DFT results

## orthorhombic cobalt ditelluride [Pnnm]
r²SCAN results
maximum local magnetic moment: 1.17 μB
magnetization: 0.17 T
absolute value of the spin polarization at EF: 100 %
ferromagnetic stabilization energy relative to the lowest competing magnetic order: 73 meV per magnetic atom

## PdCoSr3O5 [C2221]
r2SCAN+U results
maximum local magnetic moment: 2.42 μB
magnetization: 0.00 T
ferromagnetic stabilization energy relative to the lowest competing magnetic order: -32 meV per magnetic atom

## LuFe2O4 [R-3m]
r²SCAN results
maximum local magnetic moment: 3.55 μB
magnetization: 0.00 T
absolute value of the spin polarization at EF: 0.0 %
observed: net moment 0.414 μB/atom (a saturated moment, from the magnetisation)

## ZrGdAs [I4/mmm]
r²SCAN results
maximum local magnetic moment: 7.29 μB
magnetization: 0.00 T
absolute value of the spin polarization at EF: 0.0 %
ferromagnetic stabilization energy relative to the lowest competing magnetic order: -13 meV per magnetic atom

## SmNiO3H [Pmc21]
r2SCAN+U results
remark: 4f moments left out
maximum local magnetic moment: 1.64 μB
magnetization: 0.00 T
ferromagnetic stabilization energy relative to the lowest competing magnetic order: -71 meV per magnetic atom

## VSCl [Pmmn]
r2SCAN+rVV10 results
maximum local magnetic moment: 1.76 μB
magnetization: 0.39 T
ferromagnetic stabilization energy relative to the lowest competing magnetic order: 2.9 meV per magnetic atom

## europium carbodiimide [Pnma]
r²SCAN results
maximum local magnetic moment: 6.74 μB
magnetization: 1.27 T
ferromagnetic stabilization energy relative to the lowest competing magnetic order: 5 meV per magnetic atom

## Mn2MgSr2Sb2O2 [I4/mmm]
r²SCAN results
maximum local magnetic moment: 4.03 μB
magnetization: 0.00 T
ferromagnetic stabilization energy relative to the lowest competing magnetic order: -378 meV per magnetic atom

## monoclinic chromium(III) chloride
r2SCAN+U+rVV10 results
remark: the magnetic order is undecided
maximum local magnetic moment: 2.74 μB
magnetization: 0.39 T
ferromagnetic stabilization energy relative to the lowest competing magnetic order: 0.0 meV per magnetic atom
observed: CrCl3 (phase not stated): saturation magnetisation 0.388 T; CrCl3 (vacancy-ordered CdCl2 type): ordered moment 3 μB (for Cr)

## Mn4NBr5 [P-3m1]
r2SCAN+U+rVV10 results
maximum local magnetic moment: 4.54 μB
magnetization: 0.00 T

## MnMgLi2F6 [Pc]
GGA-PBE results
maximum local magnetic moment: 4.12 μB
magnetization: 0.00 T
ferromagnetic stabilization energy relative to the lowest competing magnetic order: -18 meV per magnetic atom

## lanthanum cobaltite [Pnma]
r²SCAN results
maximum local magnetic moment: 2.80 μB
magnetization: 0.41 T
ferromagnetic stabilization energy relative to the lowest competing magnetic order: 27 meV per magnetic atom
observed: LaCoO3 (phase not stated): saturation moment per atom 0.14 μB (film, 10 K, epitaxially strained on LSAT(111))

## Pa3TaSb5 [P63/mcm]
r2SCAN+rVV10 results
maximum local magnetic moment: 0.91 μB
magnetization: 0.18 T
absolute value of the spin polarization at EF: 6 %
ferromagnetic stabilization energy relative to the lowest competing magnetic order: 6 meV per magnetic atom

## GdBeGa [P63/mmc]
r²SCAN results
maximum local magnetic moment: 7.16 μB
magnetization: 1.52 T
absolute value of the spin polarization at EF: 6 %
ferromagnetic stabilization energy relative to the lowest competing magnetic order: 25 meV per magnetic atom

## TiYGe [P4/nmm]
r²SCAN results
maximum local magnetic moment: 0.75 μB
magnetization: 0.09 T
absolute value of the spin polarization at EF: 35 %
ferromagnetic stabilization energy relative to the lowest competing magnetic order: 39 meV per magnetic atom

## NaNi2O4 [R-3m]
r2SCAN+U results
maximum local magnetic moment: 1.65 μB
magnetization: 0.00 T
ferromagnetic stabilization energy relative to the lowest competing magnetic order: -4 meV per magnetic atom

## ZnMnBaAs2 [P4/nmm]
r2SCAN+rVV10 results
maximum local magnetic moment: 3.89 μB
magnetization: 0.00 T
ferromagnetic stabilization energy relative to the lowest competing magnetic order: -459 meV per magnetic atom

## Ni2CeSi2 [I4/mmm]
r²SCAN results
maximum local magnetic moment: 0.51 μB
magnetization: 0.08 T
absolute value of the spin polarization at EF: 7 %
ferromagnetic stabilization energy relative to the lowest competing magnetic order: 4 meV per magnetic atom

## AlCu3Ti2 [P63/mmc]
r²SCAN results
maximum local magnetic moment: 1.09 μB
magnetization: 0.43 T
absolute value of the spin polarization at EF: 4 %
ferromagnetic stabilization energy relative to the lowest competing magnetic order: 73 meV per magnetic atom

## Cr2BiAgO6 [Imm2]
r²SCAN results
maximum local magnetic moment: 2.08 μB
magnetization: 0.43 T
absolute value of the spin polarization at EF: 95 %
ferromagnetic stabilization energy relative to the lowest competing magnetic order: 46 meV per magnetic atom

## MnPa2Si4 [Amm2]
r²SCAN results
remark: the magnetic order is undecided
maximum local magnetic moment: 2.01 μB
magnetization: 0.12 T
absolute value of the spin polarization at EF: 19 %
ferromagnetic stabilization energy relative to the lowest competing magnetic order: 2.2 meV per magnetic atom

## hexagonal InSc3 [P63/mmc]
r²SCAN results
maximum local magnetic moment: 0.46 μB
magnetization: 0.24 T
absolute value of the spin polarization at EF: 80 %
ferromagnetic stabilization energy relative to the lowest competing magnetic order: 18 meV per magnetic atom
observed: ordered moment 0.066 μB (for Sc, magnetisation), saturation moment per atom 0.03 μB

## iron monoboride [Cmcm]
GGA-PBE results
maximum local magnetic moment: 1.28 μB
magnetization: 0.00 T
absolute value of the spin polarization at EF: 0.0 %
ferromagnetic stabilization energy relative to the lowest competing magnetic order: -1 meV per magnetic atom
observed: FeB (FeB type, Pnma): saturation moment per atom 0.56 μB (bulk magnetic measurements); FeB (Pnma): ordered moment 1.1 μB (for Fe, 4 K, magnetisation)

## RhEuAs [I41md]
r²SCAN results
maximum local magnetic moment: 6.71 μB
magnetization: 0.00 T
absolute value of the spin polarization at EF: 0.0 %
ferromagnetic stabilization energy relative to the lowest competing magnetic order: -6 meV per magnetic atom

## Mn4Ni4H [I4/mmm]
r²SCAN results
maximum local magnetic moment: 3.39 μB
magnetization: 2.12 T
absolute value of the spin polarization at EF: 16 %
ferromagnetic stabilization energy relative to the lowest competing magnetic order: 99 meV per magnetic atom

## CoNiBa2O6 [Pmma]
r²SCAN results
remark: the magnetic order is undecided
maximum local magnetic moment: 0.77 μB
magnetization: 0.09 T
absolute value of the spin polarization at EF: 100 %
ferromagnetic stabilization energy relative to the lowest competing magnetic order: 3 meV per magnetic atom

## monoclinic bismuth manganite [C2/c]
HSE results
maximum local magnetic moment: 3.31 μB
magnetization: 0.00 T
ferromagnetic stabilization energy relative to the lowest competing magnetic order: -110 meV per magnetic atom
observed: saturation moment per atom 0.784 μB (monoclinic distorted perovskite, magnetization); BiMnO3 (monoclinic perovskite, C2): ordered moment 3.2 μB (for Mn, 20 K, neutron powder diffraction)

## Cr4FeNiS8 [P2/m]
r²SCAN results
maximum local magnetic moment: 3.36 μB
magnetization: 0.00 T

## MnNiCl4 [Imma]
GGA-PBE results
maximum local magnetic moment: 4.36 μB
magnetization: 0.26 T

## Ru3NdSi2 [P6/mmm]
r²SCAN results
remark: 4f moments left out; the magnetic order is undecided
maximum local magnetic moment: 0.27 μB
magnetization: 0.00 T
absolute value of the spin polarization at EF: 0.0 %
ferromagnetic stabilization energy relative to the lowest competing magnetic order: 0.0 meV per magnetic atom

## CoLi2O3 [P21/m]
r2SCAN+U results
maximum local magnetic moment: 0.95 μB
magnetization: 0.00 T

## spinel cobalt chromite
r2SCAN+U+rVV10 results
maximum local magnetic moment: 2.47 μB
magnetization: 0.48 T
ferromagnetic stabilization energy relative to the lowest competing magnetic order: -52 meV per magnetic atom
observed: saturation moment per atom 0.0257 μB (spinel, 0 K)